Computed values

Cu2BiInSe4 (space group I-42m), Cd substitutional on Bi, 1/4 substitution
functional: HSE06
calculated largest energy gap near the Fermi level: 1.141 eV
calculated electronic gap between occupied and empty levels: 0.000 eV

In4Ga3N7 (space group Cm)
functional: PBE0+SOC
calculated largest energy gap near the Fermi level: 1.725 eV
calculated electronic gap between occupied and empty levels: 1.725 eV

Ag2CoAlF7 weberite
functional: r2SCAN+rVV10
calculated largest energy gap near the Fermi level: 0.912 eV
calculated electronic gap between occupied and empty levels: 0.912 eV

Mg3ZnGe2O8 (space group R-3m), In substitutional on Ge, 1/4 substitution
functional: r2SCAN
calculated largest energy gap near the Fermi level: 2.590 eV
calculated electronic gap between occupied and empty levels: 0.000 eV

In5AlP6 (space group Pmm2), Hg substitutional on In (site 2 of 3), 1/10 substitution
functional: SCAN+rVV10
calculated largest energy gap near the Fermi level: 0.941 eV
calculated electronic gap between occupied and empty levels: 0.000 eV

Cs2NbSBr5 (space group I4mm), neutral Br vacancy (site 1 of 2), simulation box of 36 atoms
functional: SCAN0
remark: doubtful
calculated largest energy gap near the Fermi level: 1.659 eV
calculated electronic gap between occupied and empty levels: 1.659 eV

Na2H6N4C4O5F (space group Cm), short dopant–dopant distance
functional: HSE06
calculated largest energy gap near the Fermi level: 3.281 eV
calculated electronic gap between occupied and empty levels: 3.281 eV

aluminum nitride (space group P42/mnm)
functional: evGW@r2SCAN
calculated largest energy gap near the Fermi level: 6.089 eV
calculated electronic gap between occupied and empty levels: 6.089 eV
measured: AlN (phase not stated): band gap 6.2 eV (extrapolated to 0 K, Varshni fit)

GaAlPSb (space group P-4m2)
functional: LAK
calculated largest energy gap near the Fermi level: 1.054 eV
calculated electronic gap between occupied and empty levels: 1.054 eV

HfSn2S2Se4 (space group P3m1)
functional: CAM-B3LYP
calculated largest energy gap near the Fermi level: 3.900 eV
calculated electronic gap between occupied and empty levels: 3.900 eV

MgCd2S3 (space group Immm), P substitutional on S (site 2 of 2), 1/15 substitution
functional: HSE06
calculated largest energy gap near the Fermi level: 0.950 eV
calculated electronic gap between occupied and empty levels: 0.000 eV

stannite-type CCdTS, Se substitutional on Cd, 1/4 substitution
functional: r2SCAN
calculated largest energy gap near the Fermi level: 0.502 eV
calculated electronic gap between occupied and empty levels: 0.502 eV
measured: undoped Cu2CdSnS4 (stannite, I-42m): band gap 1.29 eV (direct)

MgGeNb2O8 (space group Cm), neutral O vacancy (site 6 of 8), simulation box of 36 atoms
functional: HSE06
calculated largest energy gap near the Fermi level: 3.052 eV
calculated electronic gap between occupied and empty levels: 3.052 eV

Mg2ZrTiN4 (space group P2/m)
functional: HSE06
calculated largest energy gap near the Fermi level: 1.593 eV
calculated electronic gap between occupied and empty levels: 1.593 eV

Cd2ZnSSe2 (space group Pm), I substitutional on Se (site 3 of 4), 1/8 substitution
functional: rVV10
calculated largest energy gap near the Fermi level: 0.357 eV
calculated electronic gap between occupied and empty levels: 0.000 eV

Mg2Zn2S3Se (space group R3m), Cd substituting for Zn (next to 4 S), 1 in 8
functional: EV93
calculated largest energy gap near the Fermi level: 2.660 eV
calculated electronic gap between occupied and empty levels: 2.660 eV

InGa3P2As2 (space group R3m)
functional: CAM-B3LYP
calculated largest energy gap near the Fermi level: 3.586 eV
calculated electronic gap between occupied and empty levels: 3.586 eV

PNO (space group Cc)
functional: HSE06
calculated largest energy gap near the Fermi level: 6.718 eV
calculated electronic gap between occupied and empty levels: 6.718 eV

KBiSSe (space group R3m), neutral Se-on-S antisite, 28-atom cell
functional: HSE06
calculated largest energy gap near the Fermi level: 1.885 eV
calculated electronic gap between occupied and empty levels: 1.885 eV

HgZn2Te3 (space group Pm), neutral Zn vacancy (site 4 of 4), simulation box of 24 atoms
functional: LDA
calculated largest energy gap near the Fermi level: 0.628 eV
calculated electronic gap between occupied and empty levels: 0.000 eV

scheelite-type barium tungstate (space group I41/a)
functional: optB88-vdW
calculated largest energy gap near the Fermi level: 4.741 eV
calculated electronic gap between occupied and empty levels: 4.741 eV

NaIn2BiI6 (space group R3), Br substitutional on I (site 1 of 2), with 16.7% bromine
functional: HISS
calculated largest energy gap near the Fermi level: 2.874 eV
calculated electronic gap between occupied and empty levels: 2.874 eV

SbTaO4 (space group Pnna)
functional: PBEsol
calculated largest energy gap near the Fermi level: 3.006 eV
calculated electronic gap between occupied and empty levels: 3.006 eV
measured: SbTaO4 (Pna21): band gap 3.7 eV (powder, diffuse reflectance)

Cs2Pt3S4 (space group Fmmm), neutral Pt-on-S antisite, 36-atom cell
functional: HSE06
calculated largest energy gap near the Fermi level: 2.317 eV
calculated electronic gap between occupied and empty levels: 2.317 eV